r2SCAN meta-GGA run on Fe2Zn (Immm), (103) surface finished: vacuum work function = 4.58 eV
r2SCAN meta-GGA run on LuMn3B2 (P6/mmm), (11-21) surface finished: vacuum work function = 3.90 eV
r2SCAN meta-GGA run on (120) Hf2Pt3TiZn3 surface (Pnma) finished: vacuum work function = 4.27 eV
r2SCAN meta-GGA run on (100) HfNTi surface (Cmmm) finished: vacuum work function = 3.62 eV
r2SCAN meta-GGA run on (010) Fe3GaMn surface (P2_1/m) finished: vacuum work function = 4.63 eV
r2SCAN meta-GGA run on (001) Al6Ca2Cu3Zn8 surface (P-1) finished: vacuum work function = 3.94 eV
r2SCAN meta-GGA run on (112) PReRu surface (Pnma) finished: vacuum work function = 4.58 eV
r2SCAN+rVV10 run on (101) GePd5Sb surface (P4/mmm) finished: vacuum work function = 4.57 eV
r2SCAN meta-GGA run on (10-2) Pt5Si3 surface (C2/m) finished: vacuum work function = 5.06 eV
GGA-PBEsol run on (110) B2Ni2Ta surface (I4/mmm), spin polarization neglected finished: vacuum work function = 4.57 eV
GGA-PBEsol run on (111) AlOs4Si3 surface (P4/mmm) finished: vacuum work function = 5.02 eV
r2SCAN meta-GGA run on CaRuIr (Imma), (001) surface finished: vacuum work function = 3.47 eV
r2SCAN meta-GGA run on MoSi2 (P6222), (10-12) surface finished: vacuum work function = 4.76 eV; vs measured: MoSi2 (I4/mmm): work function = 4.73 eV
r2SCAN meta-GGA run on (012) B4MgNb surface (Pmmm) finished: vacuum work function = 3.97 eV
r2SCAN meta-GGA run on (11-24) B4NbTa surface (P6/mmm) finished: vacuum work function = 4.28 eV
r2SCAN meta-GGA run on ErNbRu2 (Fm-3m), (331) surface finished: vacuum work function = 3.63 eV
r2SCAN meta-GGA run on Co (cobalt) (Fm-3m), (211) facet finished: vacuum work function = 4.61 eV; vs measured: Co (fcc, Fm-3m): work function = 5 eV
r2SCAN+rVV10 run on (101) α-tungsten disilicide surface finished: vacuum work function = 5.18 eV; vs measured: WSi2 (I4/mmm): work function = 4.7 eV (approximate mid-value of reported values)
r2SCAN meta-GGA run on ReAlSi (I4mm), (110) surface finished: vacuum work function = 4.39 eV
r2SCAN meta-GGA run on (001) Mn2Si surface (P4/nmm) finished: vacuum work function = 3.85 eV
r2SCAN meta-GGA run on (110) ScV4C4H surface (I4/m) finished: vacuum work function = 2.59 eV
r2SCAN meta-GGA run on Ca3ReN3 (Cmcm), (010) surface finished: vacuum work function = 1.73 eV
r2SCAN+rVV10 run on (0001) 1T-niobium diselenide surface (P-3m1) finished: vacuum work function = 5.11 eV; vs measured: NbSe2 (P63/mmc): work function = 5.9 eV
r2SCAN meta-GGA run on (011) CuHfZr surface (Fmmm) finished: vacuum work function = 3.74 eV